Simulation summary

Q: What does PET-OMat-S (machine-learned potential) give for Ru3Ir in P-3m1 (-2% biaxial strain in the (11-20) plane)?
A: The average volume per atom is 13.6 Å³ per atom.

Task: estimate the EAM (force field) result for face-centered cubic gold (under 7.5 GPa).
Answer: average volume per atom 17.1 Å³ per atom
Measurements on Au (Fm-3m) at ambient pressure find a volume of 16.96 Å³/atom (diffraction).

Q: What does r2SCAN meta-GGA give for ScAlO3 in R3c (+2% uniaxial strain along [1-100])?
A: The average volume per atom is 9.8 Å³ per atom.
As measured, unstrained ScAlO3 (Pnma) has a volume of 9.30 Å³/atom (283 K, diffraction).

Task: estimate the CHGNet 0.3.0 (machine-learned potential) result for MnNb2O6 (manganese(II) niobate) in P42/mnm, tetragonal (-1.6% [110] uniaxial strain).
Answer: average volume per atom 12.2 Å³ per atom
In experiments on unstrained MnNb2O6 (Pbcn), the volume is 11.73 Å³/atom (diffraction).

Q: What does MACE-MPA-0 (machine-learned potential) give for LiCaSnNbO6 in F-43m, cubic?
A: The average volume per atom is 13.1 Å³ per atom.

Q: What does r2SCAN meta-GGA give for Sn2Si in Imma, orthorhombic (-0.5% [010] uniaxial strain)?
A: The average volume per atom is 29.5 Å³ per atom.

Q: What does GFN1-xTB (tight binding) give for GeSnSi4N8 in P1 (-1.2% uniaxial strain along [100])?
A: The average volume per atom is 11.0 Å³ per atom.

Q: What does PET-OMat-S (machine-learned potential) give for GaAsP2Se6 in P21, monoclinic ((100) biaxial strain, ε = +2%)?
A: The average volume per atom is 28.7 Å³ per atom.